First-principles data

compound  space group  system  lab value  functional  remark  result
triclinic Fe3 In2 O6  P-1  -  -  r²SCAN+U  -  magnetic moment 0.00 μB/atom
tetragonal Co2 Nb1 Si1  I4/mmm  -  -  r2SCAN  -  crystallographic density Dx 7.83 g/cm³; signed distance to the hull of all other phases (positive above) 201 meV per atom; atomization energy per atom 5.45 eV per atom; DOS at the Fermi level 0.34 per eV per atom
monoclinic Li5 Nb1 O4  P21/m  -  -  r2SCAN  -  computed minimum direct band gap 1.33 eV
trigonal S1 Te1  P3121  -  -  r²SCAN+D4  -  shear elastic modulus 10 GPa; Young's modulus 25 GPa
tetragonal Co3 Rh4 Zr1  I4/mmm  -  -  r2SCAN  -  computed energy gap 0.00 eV
rhombohedral B3 F51 Fe14  R3  -  -  r²SCAN+U  -  crystallographic density Dx 3.41 g/cm³; signed distance to the hull of all other phases (positive above) 35 meV per atom
In2SiO5  P21/c  -  -  r2SCAN  -  computed minimum direct band gap 2.81 eV
Cd2AuGaS4  I-42m  -  -  r2SCAN  -  magnetic moment 0.00 μB/atom
cubic Ga1 In1 V6  Pm-3  double counting: fixed, bands: pbesol, kelvin: 600  -  PBEsol+DMFT at 600 K with a fixed double counting, paramagnetic  -  DMFT bandgap Eg in the PM phase 0.0 eV; DMFT mass enhancement 1.54; γ_DMFT per f.u. 79.7 mJ/(mol K²); largest long-lived local moment along one axis in paramagnetic DMFT 0.60 Bohr magnetons; largest instantaneous local magnetic moment along one axis from DMFT 2.01 Bohr magnetons
AgMnSbO4F2  P-1  -  -  r²SCAN+U+rVV10  the magnetic order is undecided  maximum local moment m_max 2.54 Bohr magnetons; magnetic polarization J 0.00 T; energy by which FM order is favored over the best competing order -8.2 meV per magnetic atom
tetragonal I1 In1 O3 Sr2  P4/nmm  -  -  the RPA on formation and cohesion (on r²SCAN's orbitals)  -  RPA atomization energy per atom 4.42 eV per atom; compound formation energy from RPA total energies -2.41 eV per atom
ZrSi2-type titanium digermanide  -  -  TiGe2 (Fddd): volume 15.97 Å³/atom (diffraction)  r2SCAN  -  V/N 16.1 Å³ per atom